Relaxed structures from a DFT study of Fe on Y's site in Y3Al5O12 (Ia-3d)

They can include metastable forms and reference structures, such as a clean host or a free molecule. Learned potentials proposed many of the starting structures, and made any amorphous part.

A periodic cell (Al20FeO48Y11, charge +2, net moment 7 μB), relaxed in DD-RSH-CAM:
80
Lattice="6.0052 6.0052 -6.0052 6.0052 6.0052 6.0052 6.0052 -6.0052 -6.0052" pbc="T T T"
O 11.975 0.523 -9.924
Al 10.527 0.033 -9.046
O 13.271 2.713 -8.527
O 9.4 1.214 -8.448
Al 11.871 3.075 -7.413
O 8.437 3.339 -7.24
O 7.797 -0.357 -6.598
O 11.399 1.792 -6.351
O 6.576 -4.242 -6.335
O 12.56 4.236 -6.325
Al 9.068 4.462 -6.066
Al 9.007 -1.498 -6.002
Y 8.992 1.488 -6.002
Y 15.006 4.502 -5.999
Al 11.999 6.009 -5.985
O 6.587 1.802 -5.639
O 7.825 5.574 -5.461
O 10.23 -0.367 -5.411
O 13.798 6.375 -5.425
O 8.431 -2.654 -4.798
O 14.44 2.657 -4.795
O 9.595 3.359 -4.804
Y 6.001 -2.93 -4.538
Al 5.98 3.017 -4.521
Y 12.024 3.017 -4.467
O 6.365 -0.604 -4.226
O 12.354 0.615 -4.162
O 11.611 5.442 -4.192
O 8.632 1.216 -3.581
O 15.416 4.82 -3.617
O 9.174 7.138 -3.591
Fe 7.719 5.644 -3.527
O 4.817 2.415 -3.356
O 7.194 3.696 -3.404
O 13.229 8.403 -3.372
Y 4.495 0.02 -3.038
Al 7.494 -0.004 -3.013
Y 10.502 0.007 -3.001
Al 3.02 3.018 -3.009
Al 9.029 2.982 -3.007
Al 10.458 6.027 -2.995
Y 13.504 6.01 -3.006
O 4.788 -2.407 -2.656
O 10.795 2.423 -2.625
O 13.234 3.59 -2.626
O 9.256 4.821 -2.508
O 8.623 -1.233 -2.426
O 2.641 1.221 -2.4
O 6.366 0.591 -1.801
O 11.613 6.605 -1.801
O 5.486 5.333 -1.667
Y 6.057 2.902 -1.488
Al 12.02 2.992 -1.493
Y 12.024 8.988 -1.504
O 8.414 2.64 -1.227
O 3.624 3.395 -1.218
O 9.616 8.638 -1.225
O 4.219 -0.362 -0.616
O 10.242 0.365 -0.533
O 7.743 6.385 -0.513
O 11.418 4.213 -0.381
Y 3.007 1.516 -0.047
Al 9.006 1.508 -0.001
Y 8.953 4.531 -0.006
Al 11.993 6.015 -0.015
Al 8.992 7.51 -0.013
Al 6.046 6.038 0.112
O 5.39 1.782 0.374
O 6.599 4.199 0.364
O 11.434 10.25 0.358
O 10.207 6.368 0.574
O 9.634 2.627 1.203
Al 6.025 2.987 1.495
O 8.64 4.8 2.398
O 4.807 3.554 2.628
Al 3.095 2.998 2.981
Al 9.003 2.998 2.978
Al 7.519 6.01 3.005
O 6.372 5.407 4.197
Al 6.023 5.974 5.92

A periodic cell (Al20FeO48Y11, charge +1, net moment 4 μB), relaxed in DD-RSH-CAM with forces of up to 0.13 eV/Å left:
80
Lattice="6.0052 6.0052 -6.0052 6.0052 6.0052 6.0052 6.0052 -6.0052 -6.0052" pbc="T T T"
O 11.77 0.499 -10.187
Al 10.562 -0.004 -8.993
Al 9.025 3 -9.003
O 13.267 2.539 -8.661
O 9.416 1.199 -8.41
Al 12.039 3.007 -7.511
O 8.427 3.369 -7.21
O 7.804 -0.36 -6.606
O 6.606 -4.223 -6.365
O 11.448 1.786 -6.387
O 12.592 4.224 -6.356
Al 9.026 -1.49 -6.021
Y 9.036 1.497 -6.03
Al 9.032 4.487 -5.994
Y 15.006 4.523 -5.99
Al 11.998 6 -5.998
O 6.584 1.771 -5.676
O 10.255 -0.358 -5.478
O 13.794 6.39 -5.422
O 7.817 5.601 -5.301
O 8.443 -2.627 -4.813
O 14.441 2.674 -4.781
O 9.608 3.347 -4.794
Y 6.044 -2.99 -4.485
Al 5.933 2.931 -4.549
Y 12.035 2.992 -4.508
O 6.384 -0.592 -4.204
O 12.341 0.61 -4.162
O 11.633 5.393 -4.201
O 9.517 7.313 -3.668
O 8.649 1.217 -3.597
O 15.405 4.813 -3.58
O 4.783 2.389 -3.356
O 7.174 3.544 -3.445
Fe 7.295 5.473 -3.322
O 13.216 8.409 -3.347
Al 8.965 -2.876 -2.962
Y 4.503 -0.016 -3.01
Al 7.502 0.024 -2.995
Y 10.517 0.039 -2.98
Al 9.005 2.974 -3.031
Al 15.018 3.017 -3.01
Al 10.5 5.934 -2.988
Y 13.53 6.006 -3
O 4.804 -2.414 -2.638
O 10.78 2.488 -2.628
O 13.231 3.59 -2.626
O 9.106 4.953 -2.585
O 8.666 -1.143 -2.386
O 2.634 1.21 -2.403
O 5.824 5.363 -1.908
O 6.36 0.609 -1.786
O 11.614 6.552 -1.801
Y 6 2.973 -1.48
Al 12.016 3.014 -1.489
Y 12.004 9.002 -1.505
O 8.427 2.681 -1.232
O 3.616 3.375 -1.224
O 9.592 8.663 -1.208
O 4.188 -0.347 -0.587
O 10.228 0.39 -0.565
O 11.404 4.219 -0.371
O 7.803 6.378 -0.399
Y 2.955 1.517 -0.091
Al 11.992 -0.005 -0.006
Al 9.002 1.529 -0.003
Y 8.96 4.544 0.048
Al 6.062 6.023 0.001
Al 12.007 5.993 0
Al 9.019 7.524 0.021
O 5.38 1.783 0.399
O 6.583 4.194 0.372
O 11.413 10.207 0.363
O 10.238 6.381 0.606
O 9.6 2.636 1.222
Al 6.001 2.998 1.516
O 8.634 4.794 2.416
O 4.779 3.587 2.647
Al 7.503 6.007 3.009
O 6.384 5.417 4.243
